C10H8Br2CuN2 (C2/c): theory against experiment

### Volume
| source | value | notes |
|---|---|---|
| experiment | 11.72 Å³/atom | 120 K, diffraction |
| r2SCAN+rVV10 | 11.33 Å³/atom | calculated |